Simulation summary

When HfSi<sub>2</sub>O<sub>6</sub> in C2/c, monoclinic is calculated with HSE06 hybrid DFT, the calculated least direct gap is 7.48 eV, the calculated band gap with spin-orbit coupling is 7.44 eV, the density is 4.78 g/cm³ and the energy above competing phases is 44 meV/atom. We ran r2SCANh on Nb2O4F in P21/c and found that its calculated least direct gap is 1.69 eV and its density is 4.45 g/cm³. We ran HSE06 hybrid DFT on AgCdGaTe3 in Cm and found that its calculated least direct gap is 0.70 eV, its density is 5.74 g/cm³ and its energy above competing phases is 22 meV/atom. When strontium orthostannate in P4<sub>2</sub>/ncm, tetragonal is calculated with HSE06 hybrid DFT, the calculated least direct gap is 4.57 eV and the calculated band gap with spin-orbit coupling is 4.57 eV. Experiment gives Sr2SnO4 (Cmce) an optical gap of 4.6 eV (roughly, at an unstated temperature, by optical absorption). We ran HSE06 hybrid DFT on double perovskite Ba<sub>2</sub>NiMoO<sub>6</sub> in Fm-3m, cubic and found that its calculated least direct gap is 3.71 eV. When Sr<sub>4</sub>Al<sub>6</sub>O<sub>12</sub>S in I-43m, cubic is calculated with HSE06 hybrid DFT, the calculated least direct gap is 4.45 eV and the calculated band gap with spin-orbit coupling is 4.44 eV. When Ag<sub>2</sub>BeSiS<sub>4</sub> in I-4, tetragonal is calculated with r2SCANh, the calculated least direct gap is 3.55 eV, the calculated band gap with spin-orbit coupling is 3.38 eV, the density is 4.14 g/cm³ and the energy above competing phases is -4 meV/atom. When Ga<sub>2</sub>SiS in I-42d, tetragonal is calculated with r2SCANh, the calculated least direct gap is 2.41 eV, the calculated band gap with spin-orbit coupling is 2.18 eV, the density is 3.87 g/cm³ and the energy above competing phases is 50 meV/atom. We ran HSE06 hybrid DFT on La<sub>2</sub>SbS<sub>5</sub> in Pbam, orthorhombic and found that its calculated least direct gap is 0.85 eV, its density is 5.10 g/cm³ and its energy above competing phases is 29 meV/atom. When CuAu-ordered Ga<sub>0.5</sub>Al<sub>0.5</sub>As is calculated with HSE06 hybrid DFT, the calculated least direct gap is 1.88 eV, the density is 4.46 g/cm³ and the energy above competing phases is 4 meV/atom. We ran r2SCAN meta-GGA on LaGeSbO<sub>6</sub> in P312, trigonal and found that its calculated least direct gap is 4.67 eV. We ran HSE06 hybrid DFT on sodium trititanate in P2<sub>1</sub>/m, monoclinic and found that its calculated least direct gap is 4.84 eV. Experiment gives it an optical gap of 3.7 eV (pristine, undoped, UV-vis diffuse reflectance). We ran HSE06 hybrid DFT on HgZn<sub>2</sub>Se<sub>3</sub> in Cc, monoclinic and found that its calculated least direct gap is 1.39 eV. We ran HSE06 hybrid DFT on Zn<sub>6</sub>VO<sub>4</sub>(PO<sub>4</sub>)<sub>3</sub> in P1, triclinic and found that its calculated least direct gap is 5.22 eV. We ran HSE06 hybrid DFT on MgHf<sub>2</sub>O<sub>5</sub> in Cmcm, orthorhombic and found that its calculated least direct gap is 6.45 eV. When Al2O3 in Pna21 is calculated with HSE06 hybrid DFT, the calculated least direct gap is 7.00 eV. Experiment gives Al2O3 (R-3c) a band gap of 9.0 eV. We ran HSE06 hybrid DFT on LaWBO<sub>6</sub> in P2<sub>1</sub>, monoclinic and found that its calculated least direct gap is 5.89 eV, its calculated band gap with spin-orbit coupling is 5.52 eV, its density is 6.18 g/cm³ and its energy above competing phases is 13 meV/atom. When Ba<sub>4</sub>GeAs<sub>4</sub> in P-43n, cubic is calculated with HSE06 hybrid DFT, the calculated least direct gap is 1.47 eV and the calculated band gap with spin-orbit coupling is 1.36 eV. When Na<sub>2</sub>ZnSiTe<sub>4</sub> in I-42m, tetragonal is calculated with HSE06 hybrid DFT, the calculated least direct gap is 1.25 eV. When RbBa<sub>4</sub>Sb<sub>3</sub>O in I4/mcm, tetragonal is calculated with HSE06 hybrid DFT, the calculated least direct gap is 1.66 eV. When AgMgGaTe<sub>3</sub> in Cc, monoclinic is calculated with HSE06 hybrid DFT, the calculated least direct gap is 1.57 eV. When Sr3MoO6 in Cmc21 (no spin) is calculated with r2SCAN meta-GGA, the calculated least direct gap is 1.83 eV. We ran HSE06 hybrid DFT on CuFeCr4Se8 in F-43m and found that its calculated least direct gap is 1.23 eV and its calculated band gap with spin-orbit coupling is 0.50 eV. When CaLu<sub>2</sub>O<sub>4</sub> in Cmcm, orthorhombic is calculated with PBE0, the calculated least direct gap is 5.74 eV, the calculated band gap with spin-orbit coupling is 5.51 eV, the density is 8.01 g/cm³ and the energy above competing phases is 56 meV/atom. In the lab, CaLu2O4 (CaFe2O4 type, Pnma) shows a density of 8.09 g/cm³ (single crystal, X-ray diffraction). When ordered InAs<sub>0.25</sub>P<sub>0.75</sub> in Amm2, orthorhombic is calculated with r2SCANh, the calculated least direct gap is 1.22 eV, the calculated band gap with spin-orbit coupling is 1.16 eV, the density is 4.97 g/cm³ and the energy above competing phases is 5 meV/atom. When ZnMnTeO<sub>6</sub> in P4<sub>2</sub>nm, tetragonal is calculated with r2SCAN+U, the calculated least direct gap is 1.18 eV and the calculated band gap with spin-orbit coupling is 0.91 eV. We ran HSE06 hybrid DFT on Mg5OS4 in I-4m2 and found that its calculated least direct gap is 4.53 eV. When Ga<sub>2</sub>AlTe<sub>3</sub> in C2/m, monoclinic is calculated with HSE06 hybrid DFT, the calculated least direct gap is 2.12 eV, the density is 4.48 g/cm³ and the energy above competing phases is -1 meV/atom. We ran HSE06 hybrid DFT on ordered Sr<sub>0.2</sub>Ca<sub>0.8</sub>O in C2/m, monoclinic and found that its calculated least direct gap is 5.48 eV. We ran HSE06 hybrid DFT on Ca2Ga2O5 in Pbca and found that its calculated least direct gap is 4.94 eV. When rhombohedral barium titanate is calculated with HSE06 hybrid DFT, the calculated least direct gap is 4.51 eV, the density is 5.98 g/cm³ and the energy above competing phases is -29 meV/atom. When BaTiO3 (P4mm) is measured, the density is 6.02 g/cm³ (300 K). When BaTiO3 (tetragonal, P4mm) is measured, the smallest direct gap is 3.13 eV (single crystal, 298 K, from k^2 extrapolation, optical absorption edge). We ran HSE06 hybrid DFT on Cu2GaAlSe2S2 in C2 and found that its calculated least direct gap is 2.18 eV.